Calculated properties

Sr7Sn10As12 (#2) by r²SCAN+rVV10 -> formation energy -0.74 eV atom⁻¹
TiGeSi(0 1 0) slab (#63) by BEEF-vdW, on RPBE's structures -> CO adsorption energy (BEEF-vdW) -0.88 eV
Zr4Nb4Si8Sb4Se3S (P4mm) by r2SCAN -> elongation of the Wulff polyhedron 1, flatness of the equilibrium crystal shape 9.52, largest {hkl} Wulff area fraction 83 %, area-averaged γ of the equilibrium crystal shape (ECS) 0.37 J m⁻², Wadell sphericity of the Wulff polyhedron 0.46
magnesium metasilicate (MgSiO3) (#61) by r2SCAN -> average volume per atom 10.4 Å^3/atom [observed: volume 10.43 Å³/atom (diffraction)]
(SF6)(F2) (C2/c) by r²SCAN+rVV10 -> self-trapping energy for holes 0.34 eV, depth of the in-gap state of the self-trapped hole 0.67 eV, hole polaron hopping barrier 0.00 eV
TiTaVCo3Ge2Bi (#8) by r2SCAN -> average volume per atom 15.6 Å^3/atom
MgBeSi2P4(1 0 0) slab (#82) by r2SCAN -> surface energy γ 0.96 J m⁻²
MgCd2ZnO4(0 0 1) slab (#74) by r2SCAN -> surface energy γ 0.79 J m⁻²
Ba4Zn4Ge19 (#146) by r2SCAN -> net magnetization 0.00 μB/atom
Si5As6O25 (R3) by DD-r²SCANH with spin-orbit coupling -> theoretical band gap 6.97 eV
Na8Al6HSi6O26Br(0 1 1) slab (#1) by r2SCAN (remark: may be polar) -> surface energy γ 1.22 J m⁻²
Pd5Hg2Sb (#123) by r2SCAN -> net magnetization 0.00 μB/atom
Ba2CdTi2O7(1 0 2) slab (#113) by r2SCAN -> surface energy γ 0.78 J m⁻²
FeCoP(20-21) slab (#189) by r2SCAN -> surface energy γ 1.84 J m⁻²
Th3As3Te (#161) by r2SCAN -> net magnetization 0.00 μB/atom
GdCu8Cd3GaGe3Te4Se12 (#6) by r²SCAN+rVV10 (remark: the magnetic order is undecided) -> energy change from FM to the most stable non-FM ordering -1 meV per magnetic atom
LiCuMgSiSe4 (#82) by r²SCAN+rVV10 -> B0 53 GPa
2H-tantalum diselenide(0001) slab by r²SCAN+D4 -> workfunction 5.47 eV [observed: TaSe2 (P63/mmc): work function 5.5 eV (film, 4 layers, in-situ ultraviolet photoemission)]
Hf3TaWSi3N(11-21) slab (#162) by r2SCAN -> surface energy γ 2.45 J m⁻²
Sc4WRu5(1 1 0) slab (#83) by r2SCAN -> workfunction 3.46 eV
Cs2PbHf2O6 (#14) by r2SCAN -> net magnetization 0.00 μB/atom
KCuPtS3 (#162) by HSE06 -> theoretical smallest valence-to-conduction band separation at the same k-point 2.06 eV, theoretical band gap with SOC 1.60 eV
LiMoO2 (#166) by r²SCAN+U -> formation energy of a surface O vacancy 4.98 eV
ZnGa2SiAs4(2 1 1) slab (#121) by r²SCAN+rVV10 -> surface energy γ 0.96 J m⁻²